HSE06@PBE run on trigonal ZrSnS₂Se₂ in P3m1 finished: calculated band gap = 1.27 eV
DFT-PBE run on NiAs-type nickel(II) telluride finished: mass density = 8.317 g/cm^3, mean NN distance = 2.660 Å, lattice constant a = 4.030 Å, cell parameter along the c axis = 5.290 Å, mean Ni-site bond distance (CN = 8) = 2.668 Å [experiment: density = 8.47 g/cm³ (imgreite, calculated from X-ray cell), a = 3.941, c = 5.363 Å (room-temperature powder XRD)]
DFT-PBEsol run on hexagonal titanium monosilicide (TiSi) in P6₃/mmc finished: mass density = 3.147 g/cm^3, mean NN distance = 2.452 Å, lattice constant a = 4.344 Å, cell parameter along the c axis = 4.904 Å, minimum distance from Ti to any other atom = 2.452 Å [experiment: TiSi (orthorhombic, Pnma): density = 4.34 g/cm³ (printed as specific gravity)]
DFT-PBEsol run on Fe3Ni2 in P4/mmm, +1% biaxial strain in the (001) plane finished: out-of-plane strain normal to (001) = -0.944 %
PBE+D3(BJ) run on In3Se2S in Cm finished: harmonic mean of the directional hole effective masses = 0.150 mₑ
DFT-PBEsol run on Hf8C3N3 in Cm, Cm order with 67% unlike pairs finished: formation energy per atom = -1.31 eV/atom
DFT-r2SCAN run on trigonal GaScBN₃ in P3m1 finished: atomic volume = 10.6 Å3/atom
SevenNet-l3i5 (machine-learned potential) run on monoclinic Li₆SbAsO₈ in P2 finished: B_0 = 94 GPa